DFT results

Formula & Space group & System & Theory & Remark & Result & experimental value \\
\hline
tetragonal KAgC$_{2}$ & P4/mmm & neutral Ag antisite on the K site, 32-site supercell & HSE06 & - & calculated largest energy gap near the Fermi level 2.717 eV; calculated ε(lowest unoccupied) − ε(highest occupied) 2.717 eV & - \\
ScZnGaO4 & R3m & - & optB86b-vdW+U & - & calculated largest energy gap near the Fermi level 2.892 eV; calculated ε(lowest unoccupied) − ε(highest occupied) 2.892 eV & - \\
cubic silicon nitride & - & Pd on the Si site (6-fold site), 4.17% Pd doping & HSE06 & - & calculated largest energy gap near the Fermi level 4.067 eV; calculated ε(lowest unoccupied) − ε(highest occupied) 4.067 eV & undoped Si3N4 (γ, spinel, Fd-3m): band gap = 5.05 eV \\
chalcopyrite copper aluminum disulfide & - & Bi on the Cu site, substituted fraction x = 1/8 & LDA & - & calculated largest energy gap near the Fermi level 0.562 eV; calculated ε(lowest unoccupied) − ε(highest occupied) 0.562 eV & undoped CuAlS2 (I-42d): band gap = 3.4 eV \\
monoclinic KAsSe$_{2}$ & Cc & S on the Se site (site 2 of 4), substituted fraction x = 1/16 & B1WC & - & calculated largest energy gap near the Fermi level 2.444 eV; calculated ε(lowest unoccupied) − ε(highest occupied) 2.444 eV & - \\
cubic Cs$_{2}$RbGaF$_{6}$ & Fm$\bar{3}$m & neutral Rb antisite on the Cs site, 40-site supercell & HSE06 & - & calculated largest energy gap near the Fermi level 8.416 eV; calculated ε(lowest unoccupied) − ε(highest occupied) 8.416 eV & - \\
KAuI4O12 & P1 & - & CAM-B3LYP & - & calculated largest energy gap near the Fermi level 6.594 eV; calculated ε(lowest unoccupied) − ε(highest occupied) 6.594 eV & - \\
monoclinic Hf$_{2}$SnGeO$_{8}$ & P2/m & neutral vacant O site (next to 1 Ge and 2 Hf), 24-site supercell & HLE17 & - & calculated largest energy gap near the Fermi level 1.728 eV; calculated ε(lowest unoccupied) − ε(highest occupied) 1.728 eV & - \\
rhombohedral Mg$_{3}$ZnSi$_{2}$O$_{8}$ & R$\bar{3}$m & - & r²SCANh & - & calculated largest energy gap near the Fermi level 5.544 eV; calculated ε(lowest unoccupied) − ε(highest occupied) 5.544 eV & - \\
Mo4SSeTe6 & P1 & - & DD-r²SCANH & - & calculated largest energy gap near the Fermi level 0.714 eV; calculated ε(lowest unoccupied) − ε(highest occupied) 0.714 eV & - \\
rhombohedral Y$_{4}$Sc$_{3}$InN$_{8}$ & R3m & neutral Cu interstitial, 48-site supercell & optB86b-vdW & - & calculated largest energy gap near the Fermi level 0.353 eV; calculated ε(lowest unoccupied) − ε(highest occupied) 0.000 eV & - \\
K2AgVS4 & C2/c & neutral S interstitial, 32-atom cell & HSE06 & - & calculated largest energy gap near the Fermi level 2.069 eV; calculated ε(lowest unoccupied) − ε(highest occupied) 2.069 eV & - \\
tetragonal ordered Hg$_{0.5}$Zn$_{0.5}$Te & I$\bar{4}$2d & Sb on the Te site, substituted fraction x = 1/16 & r2SCAN & - & calculated largest energy gap near the Fermi level 0.488 eV; calculated ε(lowest unoccupied) − ε(highest occupied) 0.000 eV & - \\
trigonal ordered Ga$_{0.875}$Al$_{0.125}$As & P3m1 & Sn on the Ga site (site 2 of 7), substituted fraction x = 1/21 & HSE06 & - & calculated largest energy gap near the Fermi level 1.020 eV; calculated ε(lowest unoccupied) − ε(highest occupied) 0.000 eV & - \\
rhombohedral Ga$_{4}$Al$_{3}$P$_{2}$As$_{5}$ & R3m & In on the Ga site (site 3 of 4), substituted fraction x = 1/12 & SCAN+rVV10 & - & calculated largest energy gap near the Fermi level 1.012 eV; calculated ε(lowest unoccupied) − ε(highest occupied) 1.012 eV & - \\
hexagonal BaSn$_{3}$O$_{4}$ & P$\bar{6}$2c & Sr on the Ba site, 16.7% Sr doping & HSE06 & - & calculated largest energy gap near the Fermi level 2.583 eV; calculated ε(lowest unoccupied) − ε(highest occupied) 2.583 eV & - \\
triclinic Mo$_{4}$S$_{4}$Se$_{3}$Te & P1 & I on the S site (site 1 of 4), substituted fraction x = 1/8 & r²SCAN+D3(BJ)-ATM & - & calculated largest energy gap near the Fermi level 0.613 eV; calculated ε(lowest unoccupied) − ε(highest occupied) 0.000 eV & - \\
chalcopyrite zinc tin antimonide & - & - & r²SCAN0 & doubtful: the result may owe much to the strain of another method's geometry & calculated largest energy gap near the Fermi level 0.409 eV; calculated ε(lowest unoccupied) − ε(highest occupied) 0.409 eV & band gap = 0.4 eV \\
RhTeCl & - & two-dimensional crystal & HSE06 & - & calculated largest energy gap near the Fermi level 2.294 eV; calculated ε(lowest unoccupied) − ε(highest occupied) 2.294 eV & - \\
tetragonal digallium pentatelluride (Ga$_{2}$Te$_{5}$) & I4/m & Pd on the Ga site, substituted fraction x = 1/8 & r2SCAN & - & calculated largest energy gap near the Fermi level 0.826 eV; calculated ε(lowest unoccupied) − ε(highest occupied) 0.000 eV & Ga2Te5 (I4/m): smallest direct gap = 1.36 eV (film, optical absorption corrected for scattering) \\
cubic Na$_{3}$TeF & Pm$\bar{3}$m & S on the Te site, substituted fraction x = 1/8 & DD-RSH-CAM & - & calculated largest energy gap near the Fermi level 3.941 eV; calculated ε(lowest unoccupied) − ε(highest occupied) 3.941 eV & - \\
triclinic Cu$_{2}$InAlSSe$_{3}$ & P1 & - & B3PW91 & - & calculated largest energy gap near the Fermi level 1.823 eV; calculated ε(lowest unoccupied) − ε(highest occupied) 1.823 eV & - \\
rhombohedral SrHgO$_{2}$ & R$\bar{3}$m & In on the Hg site, substituted fraction x = 1/7 & HSE06 & - & calculated largest energy gap near the Fermi level 1.866 eV; calculated ε(lowest unoccupied) − ε(highest occupied) 0.976 eV; total spin magnetic moment of the cell 1 Bohr magnetons; largest on-site spin moment 0.207 Bohr magnetons & - \\
1T-PtS2 & P-3m1 & Fe substituting for Pt, 1 in 9 & r²SCAN+rVV10 & doubtful: the moment doesn't fit the electron count, so bands are partly filled on this k-mesh & calculated largest energy gap near the Fermi level 0.350 eV; calculated ε(lowest unoccupied) − ε(highest occupied) 0.000 eV & undoped PtS2 (P-3m1): band gap = 0.95 eV (layer-type structure) \\